Simulation summary

| Crystal | Space group | System | Method | Mean atomic volume [Å^3/atom] | experiment |
|---|---|---|---|---|---|
| C15 UIr$_{2}$ | - | - | PBEsol+D3(BJ) | 16.6 | volume = 17.64 Å³/atom (diffraction) |
| CsKTeSe | P3m1 | +1.2% uniaxial strain along [11-20] | PET-MAD-S 1.6+D3(BJ) (machine-learned potential) | 43.5 | - |
| L12 TiCo$_{3}$ | - | - | PET-OMat-S (machine-learned potential) | 11.4 | volume = 11.38 Å³/atom (diffraction) |
| ZrCu2Sb | P63/mmc | - | DFT-HSE06 | 17.2 | - |
| K$_{4}$InBrCl$_{4}$ | Cm | (001) plane strained biaxially by +1.2% | DFT-PBEsol | 31.7 | - |
| Ba$_{4}$Pt$_{2}$AuZn | P$\bar{6}$m2 | - | DFT-PBEsol | 37.3 | - |
| GaSCl | Amm2 | (001) plane strained biaxially by +1.5% | SCAN+rVV10 | 26.0 | - |
| AgCu$_{7}$ | P$\bar{6}$m2 | - | DFT-PBEsol | 13.3 | - |